DFT results

| formula | space group | method | volume [A^3/atom] | expt. |
|---|---|---|---|---|
| hcp Cu | P63/mmc | r2SCAN meta-GGA | 11.5 | Cu (Fm-3m): volume 11.81 Å³/atom (diffraction) |